Compound & Space group & Case & observed & Theory & Remark & Result \\
\hline
tetragonal Mg17Gd2Tc4 & I-42m & - & - & PBE+U & - & E_f 0.12 eV per atom \\
rock-salt VC & Fm-3m & - & - & PBEsol & without LO-TO splitting & highest Γ-point phonon frequency 573 cm⁻¹ \\
In3GaSe4 & P3m1 & - & - & PET-OMAD-S+D3(BJ) (machine-learned potential) & - & E_f -0.43 eV per atom \\
W2Mo2S7Se & P3m1 & - & - & LDA & doubtful & electron band mass 0.61 m₀ \\
cubic BiTiO3 & Pm-3m & - & - & SCAN & - & electronic density of states near the Fermi level (within about 0.2 eV) 0.463 states/eV per atom \\
monoclinic HfTiO4 & C2/m & - & HfTiO4 (orthorhombic, Pbcn): optical gap = 3.42 eV (film, annealed, indirect allowed transition, XPS Hf:Ti 0.38:0.62, optical absorption) & PBE & - & calculated energy gap 2.75 eV \\
tetragonal AgIn & P4/mmm & under biaxial strain of -0.5% in the (100) plane & - & PET-OMat-S (machine-learned potential) & - & lowest optical phonon frequency at Γ (imaginary shown as negative) 74.27 cm⁻¹ \\
tetragonal Ca6N2PSb & P4/mmm & - & - & PET-OMat-S (machine-learned potential) & - & lowest optical phonon frequency at Γ (imaginary shown as negative) 86.83 cm⁻¹ \\
monoclinic Ca7CoPb2O12 & C2 & - & - & PBE+U & - & E_f -2.52 eV per atom \\
hexagonal Ti3C2Si & P63/mmc & - & volume = 12.06 Å³/atom (diffraction) & LDA & - & atomic volume 11.5 Å^3/atom \\
monoclinic ScAl3O6 & Cm & - & - & PBEsol & - & hole conductivity effective mass (directional harmonic mean) 3.918 m₀ \\
monoclinic Nb2TiVSe8 & C2/m & under biaxial strain of -0.75% in the (001) plane & - & PBEsol & - & magnetization M 0.18 μB per atom \\
MgCdZn2O4 & Amm2 & +1.5% uniaxial strain along [010] & - & HSE06@PBE & - & calculated minimum direct energy gap 2.216 eV \\
C5Si & P3m1 & -1.5% biaxial strain in the (0001) plane & - & PBEsol & - & electron band mass 0.41 m₀ \\
trigonal SnSi4C5 & P3m1 & - & - & PBE & - & electron band mass 0.36 m₀ \\
TaSnSe4 & - & isolated sheet & - & LDA & - & E_vac − E_F 5.50 eV \\